Calculated properties

- cubic NbScPb2O6: HSE theoretical bandgap 3.67 eV [experiment: NbScPb2O6 (alloy, Pm-3m): band gap = 3.2 eV (optical absorption edge)]
- C6H16B2Cl4N2 (P-1, No. 2), +1.5% biaxial strain parallel to (001): r2SCAN+D3(BJ)-ATM theoretical Eg (direct) 6.543 eV
- FeCaO2 (P4/mmm, No. 123), under 4 GPa pressure: SevenNet-l3i5 (machine-learned potential) volume per atom 12.3 Å^3/atom [experiment: FeCaO2 (P4/mmm) at ambient pressure: volume = 12.69 Å³/atom (diffraction)]
- B2O3-I, initial structure: P3121: SCAN volume per atom 9.0 Å^3/atom [experiment: volume = 9.05 Å³/atom (diffraction)]
- RhLiSi2 (P4/nmm, No. 129): GGA-PBEsol theoretical bandgap 0.00 eV
- SiO2 (P6_322, No. 182): non-SCC DFTB (tight binding) volume per atom 14.7 Å^3/atom [experiment: SiO2 (P3121): volume = 12.62 Å³/atom (diffraction)]
- Ni4CoY2Si3 (P-4m2, No. 115): LDA (VWN) magnetic moment 0.19 μB/atom
- Fe2Nb (Fd-3m, No. 227), ferromagnetic: LAK (remark: doubtful: it includes the strain energy of another functional's geometry) enthalpy of formation 0.29 eV atom⁻¹ [experiment: Fe2Nb (C14, P63/mmc): formation enthalpy = -61.4 kJ/mol]
- Pd2PTe3 (P-3m1, No. 164): GGA-PBEsol B0 60 GPa
- RuVMo2N2 (Amm2): GGA-PBEsol (remark: without LO-TO splitting) highest-frequency Γ mode without LO–TO splitting 685 cm-1
- SnInCu2Ag2Sc2 (P-4m2, No. 115): PET-MAD-S 1.6 (machine-learned potential) B0 88 GPa
- Ti4CrN4 (I4/m), +2.4% biaxial strain in the (001) plane: HISS theoretical bandgap 0.00 eV
- RuInO3 (Pnma, No. 62), fixed YRuO3 cell: WC magnetic moment 0.17 μB/atom
- Co3ZrGe4 (Pm, No. 6): r²SCAN ρ_calc 7.979 g/cc, average nearest-neighbor distance 2.377 angstrom, unit-cell edge length a 5.346 angstrom, cell parameter along the b axis 3.702 angstrom, c 6.000 angstrom, ∠(a, c) of the conventional cell 101.7 degrees
- rutile-type IrO2, +3.38% [100]/[001] shear strain: r²SCAN average nearest-neighbor distance 1.959 angstrom, minimum distance from Ir to its nearest neighbors 1.959 angstrom, first-shell Ir bond distance (max.) 2.002 angstrom
- Ir4RuRe (P2/m, No. 10): GGA-PBEsol theoretical bandgap 0.00 eV
- Pt3RhIrLa (Imma, No. 74): vdW-DF-cx mean density of states in a window of roughly ±0.4 eV centred on EF 0.780 states/eV per atom
- ZnPd2CoSc4 (R-3m, No. 166): MACE-MPA-0 (machine-learned potential) B0 89 GPa
- SnSSe (Pm, No. 6): rev-vdW-DF2 directional harmonic mean hole mass ⟨1/mh*⟩⁻¹ 0.678 m_0
- C12H4I4Se2S4 (P-1, No. 2), under 8 GPa pressure: r2SCAN+rVV10 volume per atom 14.0 Å^3/atom
- Ir2FeMg (Fm-3m, No. 225): GGA-PBEsol B0 215 GPa
- Re4Fe2PtNi3 (P4mm), on the lattice of Mn4Fe2PtNi3: GGA-PBEsol magnetic moment 0.42 μB/atom
- Pb2Te2Se (Cmcm, No. 63): r²SCAN (remark: doubtful: it relaxed to a cell whose proportions differ from the given one's by over 8%) volume per atom 32.7 Å^3/atom
- TaSiNi12Ga2 (I4/mmm, No. 139): SG4 theoretical bandgap 0.00 eV
- BiCoY6Sb (P-6, No. 174), +3% biaxial strain parallel to (10-10): optB88-vdW (remark: doubtful: the average over energy may be far from the value at the Fermi level itself, and can even change the other way) mean density of states in a window of roughly ±0.2 eV centred on EF 1.288 states/eV per atom
- Lu2IrCo (P4/mmm): r2SCAN+SOC mean density of states in a window of roughly ±0.2 eV centred on EF 0.374 states/eV per atom, maximum spin magnetic moment on a single atom 1.317 μ_B, maximum magnitude of the site-projected orbital moment 0.037 μ_B
- BiInRbH (P3m1, No. 156): optB88-vdW (remark: without LO-TO splitting) highest-frequency Γ mode without LO–TO splitting 1295 cm-1
- AlIn2Sb3 (I4/mmm, No. 139), uniaxial [110] strain of +1.5%: MACE-MPA-0 (machine-learned potential) strain energy Es 1.860 meV/atom, tension-positive uniaxial stress 1.420 GPa
- fergusonite TaLuO4 (C2/c, No. 15), -0.5% biaxial strain parallel to (001): PET-OMat-S (machine-learned potential) strain energy Es 0.490 meV/atom, direction-averaged in-plane stress σip (positive for tension) -1.286 GPa
- Al4GaInSb2As4 (C2/m, No. 12): r²SCAN mean density of states in a window of roughly ±0.4 eV centred on EF 0.389 states/eV per atom
- GaPt2Sc (Cmcm, No. 63): HSE mean density of states in a window of roughly ±0.2 eV centred on EF 0.326 states/eV per atom
- VCa6SO7 (F-43m, No. 216): MS-PBEl spin polarisation of the electronic states near the Fermi level 100 %, maximum spin magnetic moment on a single atom 1.046 μ_B